Within DFT (PBEsol), ordered In0.5Al0.5N (P3m1) is found to have a bulk modulus B0 of 162 GPa.

Li2NiV2O7 (P21) was studied in PBE+U, where its formation energy per atom equals -2.15 eV per atom.

Within hybrid DFT (HSE06), a 2D slab of ScSbSe2Te (remark: doubtful) is found to have an ionization potential (IP) of 6.38 eV.

Within SevenNet-l3i5+D3(BJ) (machine-learned potential), ZnO (P63/mmc) is found to have a cell volume per atom of 14.6 Å3/atom. In experiments on ZnO (P63mc), the volume is 11.80 Å³/atom (diffraction).

Within GFN1-xTB (tight binding), AlB7N8 (Imm2) (remark: doubtful: it relaxed to a cell whose proportions differ from the given one's by over 8%) is found to have a directionally averaged hole effective mass (harmonic mean) of 1.522 mₑ.

Within PET-OMat-S (machine-learned potential), ordered Hf0.5Zr0.5O2 (Pmmn) (-0.8% uniaxial deformation along [001]) is found to have a cell volume per atom of 11.3 Å3/atom.

ordered In0.25Ga0.75Se (P3m1) (+1.2% uniaxial deformation along [11-20]) was studied in HSE06+D3(BJ), where its calculated band-gap energy equals 1.27 eV.

Within DFT (r2SCAN), ordered Hg0.2Cd0.8Te (I-4) (constrained to the HgZn4Te5 lattice) is found to have a CBM effective mass of 0.10 mₑ.

Within PET-OMat-S (machine-learned potential), ordered Ge0.2Si0.8 (Cm) is found to have a cell volume per atom of 21.0 Å3/atom.

Within DFT-LDA, GeSi2O6 (C2) (remark: doubtful: it includes the strain energy of another functional's geometry) is found to have a formation energy per atom of -2.73 eV per atom.

RbCuVO4 (P31c) was studied in PBE+U, where its total magnetic moment per atom equals 0.14 μB per atom.

Within DFT (r2SCAN), Pb3Cd2Se5 (C2/m) (+2% biaxial strain in the (001) plane) is found to have a largest Cd–ligand distance in the first coordination shell of 3.098 Å and a lattice strain Δd/d0 of the (001) planes of -1.374 %.

TaVN2 (P-6m2) (P-6m2 order with 33% unlike pairs) was studied in PET-MAD-S 1.6 (machine-learned potential), where its formation energy per atom equals -1.10 eV per atom.

Cu2Si (P63/mmc) (at 6 GPa) was studied in DFT (PBEsol), where its electronic density of states near the Fermi level (within about 0.2 eV) equals 0.272 states/eV per atom.

YRu2Si2 (I4/mmm) was studied in DFT (PBEsol), where its softest optical mode frequency at q = 0 (negative if unstable) equals 142.3 cm^-1.

Within DFT (PBEsol), wurtzite AlAs (P63mc) (-3.6% uniaxial strain along [11-20], other dimensions held) is found to have a calculated minimum direct band gap of 1.788 eV. Experiment gives unstrained AlAs (zincblende, F-43m) a smallest direct gap of 3.03 eV (300 K, excitonic gap, photoluminescence).